Computed values

- WMoS₂Se₂ [P-6m2]: LDA computed bandgap energy 0.8 eV; vs experiment: WMoS2Se2 (alloy, P63/mmc): optical gap = 1.74 eV (nanostructure, UV-Vis absorbance)